compound & symmetry & case & method & result & measured \\
\hline
beta-SiC & - & -1% strain applied along the [001] axis & PBE+D3(BJ) & min. optical phonon freq. at Γ (imag. as negative) 797.8 1/cm & - \\
WSnS₄ & P6̄m2, #187 & (0001)-plane biaxial strain: -2.4% & HSE06 & calculated minimum direct band gap 1.950 eV & - \\
ordered In₀.₂₅Al₀.₇₅As & Cm, #8 & -2% strain applied along the [001] axis & PBEsol & total energy per atom referenced to zero strain 2.920 meV atom⁻¹; uniaxial tensile stress (negative in compression) -1.883 GPa & - \\
Ga₂AlP₃ & P3m1, #156 & +1% (112̄0) biaxial strain, out-of-plane dimension fixed & PBE & total energy per atom referenced to zero strain 2.314 meV atom⁻¹; average in-plane stress (tensile positive) 1.875 GPa & - \\
Ge₇Si₅ & Cm, #8 & (001)-plane biaxial strain: -3.6% & Tersoff (force field) & V/N 20 A^3/atom & - \\
VZr₃S₂Se₆ & Pm, #6 & - & PBE+D3(BJ) & ρ 5.327 g cm⁻³; average distance from each atom to its closest neighbor 2.554 Å; a-axis length 6.270 Å; cell length b 3.620 Å; cell length c 11.85 Å; conventional unit-cell parameter β 90.57 ° & - \\
ordered SnS₀.₂₅Se₀.₂₅Te₁.₅ & Pm, #6 & - & rev-vdW-DF2 & average of the 6 shortest interatomic distances from the Sn site 2.986 Å & - \\
ordered Cd₀.₈Hg₀.₂Te & I4̄, #82 & (001)-plane biaxial strain: -1% & PET-OMAD-S+D3(BJ) (machine-learned potential) & V/N 33 A^3/atom & - \\
ordered CuInS₁.₅Se₀.₅ & C2, #5 & +0.5% strain applied along the [010] axis & r2SCAN & calculated minimum direct band gap 0.280 eV & CuInS1.5Se0.5 (alloy, I-42d): band gap 1.3 eV (film, spray pyrolysis) \\
La2YTi3O9 & P-3m1 & at 2 GPa & PET-OMat-S (machine-learned potential) & V/N 12 A^3/atom & - \\
ThOs2Si2 & I4/mmm & -1.5% uniaxial strain along [001] & PBEsol & min. optical phonon freq. at Γ (imag. as negative) 97.77 1/cm & - \\
ordered Cs₀.₅Rb₀.₅F & P4/mmm, #123 & - & PBE & electron effective mass m* 0.43 m_0 & - \\
ZnGeN2 & P3m1 & - & PBE & min. optical phonon freq. at Γ (imag. as negative) 118.9 1/cm & - \\
Mn₂Fe₃Ni₅ & P2/m, #10 & (001)-plane biaxial strain: -3% & PBE & V/N 11 A^3/atom & - \\
GaB₅P₆ & Cm, #8 & (001)-plane biaxial strain: +0.75% & PBE & V/N 13 A^3/atom & - \\
stannite Cu2HgSiTe4 & I-42m & -2.4% biaxial strain in the (001) plane & MACE-MPA-0 (machine-learned potential) & min. optical phonon freq. at Γ (imag. as negative) 38.86 1/cm & - \\
RuAg & P4/mmm, #123 & - & PBEsol & calculated band gap 0.0 eV & - \\
Sn₂CSi₅ & Cmm2, #35 & -1% strain applied along the [100] axis & PBEsol & V/N 20 A^3/atom & - \\
MnFe₂Co₄Ni₅ & Pmmm, #47 & +3.6% strain applied along the [001] axis & MEAM (force field) & total energy per atom referenced to zero strain 7.571 meV atom⁻¹; uniaxial tensile stress (negative in compression) 6.117 GPa & - \\
orthorhombic tridymite (SiO2) & C2221 & -2% uniaxial strain along [001] & PBE & a-axis length 5.012 Å; cell length b 8.957 Å; cell length c 8.229 Å; ρ 2.161 g cm⁻³; average distance from each atom to its closest neighbor 1.618 Å; distance from silicon to the closest atom in its first coordination shell 1.611 Å & SiO2 (C2221): a = 5.034, b = 8.755, c = 8.212 Å (diffraction, on the paper's own axes); unstrained SiO2 (α-tridymite, C2221): density 2.26 g/cm³ \\
MnZn2Te3 & Cm & +1.6% uniaxial strain along [100] & PET-OMat-S (machine-learned potential) & total energy per atom referenced to zero strain 1.073 meV atom⁻¹; uniaxial tensile stress (negative in compression) 0.715 GPa & - \\
δ-HfN & - & (001)-plane biaxial strain: +0.5% & SevenNet-l3i5 (machine-learned potential) & total energy per atom referenced to zero strain 0.983 meV atom⁻¹; average in-plane stress (tensile positive) 2.674 GPa & - \\
Pt₃Ni₄ & C2/m, #12 & ferromagnetic order & r2SCAN & density of states within about 0.4 eV of the Fermi energy 0.995 states/eV per atom; degree of spin polarisation around EF -60.74 %; maximum spin magnetic moment on a single atom 0.944 μ_B & - \\
GaAlS3 & Cc & -1.5% biaxial strain in the (001) plane & PBE & electron effective mass m* 0.38 m_0 & - \\